Calculated properties

[HSE06@PBE] rutile SnO2: calculated largest gap near EF = 2.349 eV, calculated HOMO-LUMO energy gap ΔEHL = 2.349 eV [experimental value: band gap 3.6 eV (300 K, optical)]
[GGA-PBEsol] Li2AlInSe4 [I-4]: K0 = 37 GPa